Simulation summary

formula	symmetry	method	result	observed
Ni10Co5O16	R-3m	r2SCAN+U	computed direct gap Eg^dir 2.41 eV	-
Cs4Na3CaSbTe3	P21/m	HSE	computed direct gap Eg^dir 2.22 eV; computed fundamental gap including spin–orbit effects 2.00 eV	-
CuCd2InSe4	Cm	HSE	computed direct gap Eg^dir 0.70 eV; computed fundamental gap including spin–orbit effects 0.66 eV	CuCd2InSe4 (alloy, F-43m): band gap = 1.05 eV
cubic In2WO4	Fd-3m, no. 227	r²SCAN	computed direct gap Eg^dir 0.97 eV	-